First-principles data

compound & space group & system & functional & remark & result & experiment \\
\hline
WTa$_{2}$N$_{3}$(10$\bar{1}$0) & P$\bar{6}$2m, No. 189 & slab thickness = 17.9 Å & PBEsol & - & mean nearest-neighbour (NN) spacing 2.029 Å; slab thickness between the outermost nuclei 16.84 Å; minimum atomic pair distance r$_{min}$ 1.937 Å & - \\
Ge$_{5}$SiAsP$_{5}$ & - & two-dimensional structure & r²SCAN & doubtful & VBM depth below vacuum 5.94 eV & - \\
W2Mo2SeSTe6 & Cm & - & rev-vdW-DF2 & - & cell volume per atom 23.9 A^3/atom & - \\
rutile tin dioxide(1 0 0) & - & slab thickness = 7.2 Å & HSE06 & - & VBM depth below vacuum 9.05 eV & SnO2 (P42/mnm): ionisation energy 7.9 eV \\
BiScLi$_{2}$S$_{4}$ & C2/m, No. 12 & - & LDA & - & directionally averaged hole effective mass (harmonic mean) 0.632 m0 & - \\
SnKAs(10$\bar{1}$0) & P6$_{3}$mc, No. 186 & slab thickness = 3.6 Å & HSEsol & - & CBM depth below vacuum 3.52 eV & - \\
MoTaN$_{2}$(10$\bar{1}$0) & P$\bar{3}$m1, No. 164 & slab thickness = 10.0 Å & LDA & - & average DOS within approximately ±0.2 eV of the Fermi level 0.422 states/eV per atom & - \\
ZrGeO4 & I41/a & (001) surface, 5.3 Å film & PBE+rVV10L & - & VBM depth below vacuum 7.41 eV & - \\
SiGe & P3m1 & neutral Ge vacancy (site 1 of 3), under +1.5% of biaxial strain in the (0001) plane ({111} on the underlying cubic axes), 24-atom cell & PBEsol & - & theoretical gap between the highest occupied and lowest unoccupied levels 0.000 eV & - \\
InAl2N3 & P21 & Sn substituting for In, 1 in 4 & HSE06 & doubtful & net spin magnetization integrated over the cell 0.500 Bohr magnetons; highest spin moment of any atom 0.087 Bohr magnetons & - \\
Al$_{2}$GaInN$_{4}$ & P$\bar{4}$2m, No. 111 & carbon dopant on a nitrogen site ($\mathrm{C_{N}}$), 1 out of 16 & PBE & - & net spin magnetization integrated over the cell 1 Bohr magnetons; highest spin moment of any atom 0.524 Bohr magnetons & - \\
HfZr3Si4S4 & I4mm & neutral Si vacancy, 24-atom cell, from the pure elements & r2SCAN+rVV10 & doubtful: it includes the strain energy of another functional's geometry & formation enthalpy 2.21 eV & - \\
Sn$_{2}$CuAu & P$\bar{3}$m1, No. 164 & - & PET-MAD-S 1.6 (machine-learned potential) & - & lowest zone-center optical phonon frequency (negative if imaginary) 69.78 1/cm & - \\
In$_{2}$RbCsTe$_{4}$ & C2, No. 5 & phosphorus dopant on a tellurium site ($\mathrm{P_{Te}}$) (site 2 of 2), 1 out of 16 & PBEsol & - & length of lattice vector a 8.688 Å; lattice parameter b 12.18 Å; unit cell dimension c 7.042 Å; ⟨d⟩ from the doped site to its 2 NNs 2.538 Å; relative change in volume per atom -1.802 % & - \\
2H-silver(0001) & - & slab thickness = 4.7 Å & SCC-DFTB (tight binding) & - & average DOS within approximately ±0.2 eV of the Fermi level 0.340 states/eV per atom & - \\
MoNiP$_{2}$ & P6$_{3}$/mmc, No. 194 & neutral antisite phosphorus on the molybdenum sublattice ($\mathrm{P_{Mo}}$), 32-atom host supercell, chemical potentials taken from the elemental phases & PET-MAD-S 1.6 (machine-learned potential) & - & formation enthalpy 3.52 eV & - \\
Zn$_{2}$STe & R3m, No. 160 & neutral sulfur self-interstitial ($\mathrm{S_{i}}$), 28-atom host supercell, chemical potentials taken from the elemental phases & MACE-MPA-0 (machine-learned potential) & - & formation enthalpy 1.17 eV & - \\
BiAs$_{2}$SbSe$_{3}$Te$_{3}$ & - & two-dimensional structure & revPBE & doubtful: it includes the strain energy of another functional's geometry & formation energy from the elements -0.09 eV per atom & - \\
Ag$_{2}$As$_{2}$S$_{3}$Te$_{2}$Se & Cm, No. 8 & - & PET-OMat-S (machine-learned potential) & - & Voigt–Reuss–Hill shear modulus 5.54 GPa; Young's modulus (Voigt–Reuss–Hill average) 14.17 GPa; max. Γ phonon freq. (computed cell) 351.1 1/cm & - \\
tetragonal SrZrO3 & I4/mcm & - & SevenNet-0 (machine-learned potential) & - & cell volume per atom 14.4 A^3/atom & SrZrO3 (Pnma): volume 13.79 Å³/atom (diffraction) \\
MoWSi$_{4}$ & Cmme, No. 67 & - & PBE & - & cell volume per atom 13.6 A^3/atom & - \\
Ti$_{4}$ZrN$_{5}$(1 1 0) & I4/mmm, No. 139 & slab thickness = 6.4 Å & LDA & - & electron work function 3.02 eV & - \\
Rb2Au2ICl5 & P1 & - & HSE06@PBE & - & theoretical band gap 1.02 eV & - \\
Zr$_{2}$Hf$_{3}$C$_{5}$ & Immm, No. 71 & - & PBEsol & - & formation energy from the elements -0.98 eV per atom & - \\
ZnCdSe$_{2}$ & P3m1, No. 156 & - & PBE & - & length of lattice vector a 4.207 Å; unit cell dimension c 6.954 Å; ρ 5.230 g/cc; mean nearest-neighbour (NN) spacing 2.538 Å; average distance d$_{avg}$ from Cd to the 4 nearest atoms 2.651 Å & - \\
ordered Sc0.5In0.25Ga0.125Al0.125N & Cm & - & PET-MAD-S 1.6+D3(BJ) (machine-learned potential) & - & cell volume per atom 10.8 A^3/atom & - \\
platinum disulfide(1 1 0) & Pa$\bar{3}$, No. 205 & slab thickness = 10.3 Å & PBEsol & - & surface energy γ 0.40 J/m2 & - \\
Mo$_{3}$WSe$_{2}$Te$_{6}$ & P3m1, No. 156 & - & rev-vdW-DF2 & - & theoretical max. energy gap near E$_{F}$ 0.406 eV; theoretical gap between the highest occupied and lowest unoccupied levels 0.406 eV & - \\
GaSc$_{4}$YN$_{6}$ & C2, No. 5 & - & PBE & - & cell volume per atom 11.8 A^3/atom & - \\
Ga$_{3}$InO$_{6}$ & Cm, No. 8 & - & HSE06@PBE & - & theoretical max. energy gap near E$_{F}$ 3.651 eV; theoretical gap between the highest occupied and lowest unoccupied levels 3.651 eV & In0.5Ga1.5O3 (alloy, monoclinic beta-Ga2O3 type (dominant), C2/m): band gap 4.55 eV (film) \\
SnSi$_{2}$GeO$_{8}$ & P$\bar{1}$, No. 2 & - & LDA & doubtful: it includes the strain energy of another functional's geometry & formation energy from the elements -2.48 eV per atom & - \\
Al$_{6}$NbTi & C2/m, No. 12 & zinc dopant on an aluminum site ($\mathrm{Zn_{Al}}$) (next to 8 Al, 1 Nb and 3 Ti), 1 out of 18 & PBEsol & - & average DOS within approximately ±0.4 eV of the Fermi level 0.358 states/eV per atom & - \\